When Cd2SeTe (space group P3m1, trigonal) is calculated with r2SCAN, the volume is 31.8 Å³ per atom. When In3GaS6 (space group R3, rhombohedral) is calculated with revTPSS, the volume is 21.3 Å³ per atom. When CdHgPBr (space group Pmm2, orthorhombic) (under 8 GPa pressure) is calculated with PBEsol, the volume is 24.1 Å³ per atom. When In3AlO6 (space group Cm, monoclinic) (under 4 GPa pressure) is calculated with RPBE, the volume is 13.2 Å³ per atom. We ran PBEsol on AlCd2 (space group I4/mmm, tetragonal) and found that its volume is 20.2 Å³ per atom. When Sr2TiSnO6 (space group P4/mmm, tetragonal) is calculated with r2SCAN, the volume is 12.7 Å³ per atom. When InSb (F-43m) is measured, the volume is 34.12 Å³/atom (diffraction). We ran r2SCAN on zinc-blende InSb (space group F-43m) and found that its volume is 35.3 Å³ per atom. We ran PBEsol on SnSiS4 (space group I-4) and found that its volume is 24.6 Å³ per atom. When Li3Al2Bi2 (space group C2/m, monoclinic) is calculated with PBE, the volume is 23.8 Å³ per atom. When V4In2BO (space group P-3m1, trigonal) is calculated with r2SCAN, the volume is 13.9 Å³ per atom. When unstrained Ta2O5 (Pmmm) is measured, the volume is 12.73 Å³/atom (diffraction). We ran r2SCAN on Ta2O5 (space group Pmm2, orthorhombic) (+1% uniaxial strain parallel to [001]) and found that its volume is 12.5 Å³ per atom. We ran PBEsol on TiPdSi4 (space group R-3m) and found that its volume is 15.7 Å³ per atom. When unstrained Si (Fd-3m) is measured, the volume is 20.02 Å³/atom (298 K, diffraction). When hexagonal diamond Si (+2.4% uniaxial strain parallel to [1-100]) is calculated with PBEsol, the volume is 20.3 Å³ per atom. We ran PET-OMat-S (machine-learned potential) on HfNb2TiC4 (space group R3m, rhombohedral) and found that its volume is 11.4 Å³ per atom. We ran GFN1-xTB (tight binding) on GaAl4P5 (space group R3m, rhombohedral) and found that its volume is 21.6 Å³ per atom. We ran CHGNet 0.3.0 (machine-learned potential) on Ta3SiC4 (space group P-43m) (+1% uniaxial strain along [001]) and found that its volume is 13.3 Å³ per atom.